First-principles data

Q: What does DFT (LDA) give for a neutral O vacancy (site 2 of 3) in Sn3TiO8 in C222 (vs. pure elements, 36 atoms/cell) (remark: doubtful: it includes the strain energy of another functional's geometry)?
A: The E_f is 4.22 eV.

Q: What does DFT-HSE06 give for a two-dimensional crystal of boron nitride in P-6m2 (N = 4 layers)?
A: The calculated Eg is 5.64 eV.
In the lab, BN (P-6m2) shows an optical gap of 5.83 eV (film, 1 layer, UV-vis absorption).

Task: estimate the PET-OMAD-S (machine-learned potential) result for InAl7Sb7As in Cm.
Answer: bulk modulus B0 51 GPa

Task: estimate the DFT-r2SCAN result for the (001) surface of TaW6 in C2/m (21.1 Å film).
Answer: electronic DOS in a window of about ±0.2 eV centered on the Fermi energy 0.454 states/eV per atom

Q: What does DFT-PBEsol give for ZnSb2O6 in P42/mnm?
A: The mean atomic volume is 11.5 A^3/atom.
Experiment gives it a volume of 11.19 Å³/atom (diffraction).

Q: What does PW91 give for the (11-20) surface of SnGe in P63mc (4.3 Å film, hydrogen-capped)?
A: The calculated smallest valence-to-conduction band gap at the same k-point is 2.411 eV.

Task: estimate the DFT-PBE result for C substituting for N (site 4 of 4) in WMoN2 in P3m1 (1 in 16).
Answer: unit-cell parameter a 5.747 Å, c-axis length 5.721 Å, average bond length at the dopant site (6 nearest neighbors) 2.167 Å and ΔV/V (per-atom volumes) 0.114 %

Task: estimate the DFT-PBEsol result for substitutional Mo on the Hf site in ordered Hf0.5Zr0.5 in P-6m2 (1 out of 18).
Answer: substitutional energy 1.20 eV

Q: What does EAM (force field) give for CuAgTi2 in P4mm (remark: doubtful: it relaxed to a cell whose proportions differ from the given one's by over 8%)?
A: The mean atomic volume is 16.4 A^3/atom.

Task: estimate the DFT-PBE result for V4Ta (110) in C2/m (film 8.1 angstroms in thickness).
Answer: electronic DOS in a window of about ±0.2 eV centered on the Fermi energy 1.473 states/eV per atom

Task: estimate the r²SCAN+D3(BJ) result for a two-dimensional crystal of Nb2CS2 in R-3m (1-layer slab).
Answer: mean nearest-neighbor separation 2.336 Å, thickness d from the bottommost to the topmost atom 5.622 Å and unit-cell parameter a 3.273 Å

Q: What does HSE06@PBE give for Sb substituting for P in a sheet of P (1 in 32) (remark: doubtful)?
A: The electron affinity (EA) is 4.05 eV.

Q: What does DFT-PBE give for the (111) surface of L12 Ni3Fe in Pm-3m (8.2 Å film)?
A: The surface energy is 1.99 J/m².

Task: estimate the MACE-MPA-0 (machine-learned potential) result for a neutral Zn vacancy in ordered Mg0.5Zn0.5O in R3m (vs. pure elements, 28 atoms/cell).
Answer: E_f 4.59 eV

Q: What does DFT-PBEsol give for magnesium acetylide (001) in I4/mmm (film 11.2 angstroms in thickness)?
A: The surface energy is 1.08 J/m².

Task: estimate the DFT-PBE result for the (010) surface of Ge2ScSbTe5 in Cm (11.9 Å film).
Answer: electron affinity (EA) 3.86 eV